Simulation summary

Compound, Symmetry, Case, Functional, Remark, Result, lab value
L12 PtNi3, -, -, PET-OMat-S (machine-learned potential), -, volume 12.1 Å3/atom, -
Sr6GaN5, P6_3/mcm, "biaxial ε∥ = +1%, (0001) plane", SevenNet-l3i5+D3(BJ) (machine-learned potential), -, volume 20.9 Å3/atom, "unstrained Sr6GaN5 (P63/mcm): volume = 20.85 Å³/atom (173 K, diffraction)"
LaCrGe3, P6_3/mmc, "biaxial ε∥ = +3%, (11-20) plane", GGA-PBE, -, magnetic moment 0.29 μB/atom, "unstrained LaCrGe3 (hexagonal, P63/mmc): saturation moment per atom = 0.25 μB"
HfZrTi2O8, C222, +1% biaxial strain in the (100) plane, GLLB-SC, doubtful, hole conductivity effective mass (directional harmonic mean) 3.805 mₑ, -
HfSi2O6, C222, -, GGA-PBE, -, volume 17.5 Å3/atom, -
Li2O, Fm-3m, at 1.5 GPa, GGA-PBE, -, volume 8.4 Å3/atom, Li2O (Fm-3m) at ambient pressure: volume = 8.23 Å³/atom (diffraction)
Y3AlO6, R3, -, GGA-PBEsol, doubtful: it includes the strain energy of another functional's geometry, heat of formation -3.45 eV atom⁻¹, -
InSbSeTe2, Cm, -, PBE+D3(BJ), -, average nearest-neighbor distance at the 6-coordinate In site 2.967 Å, -